Simulation summary

- Li2O (Fm-3m), +1.2% biaxial strain in the (001) plane: rigid-ion Morse (force field) (remark: without LO-TO splitting) highest zone-center phonon frequency 547 cm⁻¹ [experimental value: unstrained Li2O (antifluorite, Fm-3m): highest zone-centre phonon = 520 cm⁻¹ (powder, Raman spectroscopy)]
- rutile SnO2, +3.6% shear strain between [100] and [001]: PET-MAD-S 1.6 (machine-learned potential) (remark: without LO-TO splitting) highest zone-center phonon frequency 760 cm⁻¹ [experimental value: unstrained SnO2 (rutile, P42/mnm): highest zone-centre phonon = 776 cm⁻¹ (B2g Raman)]
- orthorhombic SnSi2O6 (C222), +4.5% biaxial strain in the (001) plane, other dimensions held: PBEsol energy relative to the unstrained cell 38.36 meV/atom, mean in-plane stress, positive in tension 8.215 GPa
- orthorhombic HgLiTe (Pnma): PET-OMat-S (machine-learned potential) (remark: without LO-TO splitting) highest zone-center phonon frequency 274 cm⁻¹